DFT results

compound  space group  system  method  remark  result  experiment
MgGe2  R-3m, No. 166  -  PET-OMAD-S (machine-learned potential)  -  energy of formation -0.09 eV/atom  -
Hg3ZnSeSTe2  Amm2, No. 38  -  PET-MAD-S 1.6+D3(BJ) (machine-learned potential)  -  shear modulus (Hill average) 15.96 GPa; Young's modulus (Hill average) 43.24 GPa; highest zone-centre vibration of the computed cell 247.1 cm⁻¹; energy of mixing from Hg3ZnSe2Te2 and Hg3ZnS2Te2 in the Amm2 structure -3.889 meV/atom; Poisson's ratio (Hill average) 0.354; longitudinal speed of sound in a polycrystal 3.103 km/s  -
KNaLi2Te2  P4mm, No. 99  -  HSE06  -  volume 27.7 Å³/atom  -
MnPt  Pmma  -  HSE06  not the ground state; doubtful; without LO-TO splitting  top optical phonon 231 cm-1  -
Re9C2N  P-62m, No. 189  -  PBEsol  -  energy of formation -0.11 eV/atom  -
TiNb5  C2/m, No. 12  -  HSE06  -  bulk modulus 170 GPa  -
Ca3Cd2As4  C2/m, No. 12  -  LDA  -  density of states within about 0.2 eV of the Fermi level 0.135 states/eV per atom  -
Sr2Sb2O2S3  C2/m, No. 12  +1.2% biaxial strain parallel to (001)  r2SCAN+rVV10  -  calculated band gap 1.25 eV  unstrained Sr2Sb2O2S3 (P21/c): band gap 2.44 eV (powder, diffuse reflectance)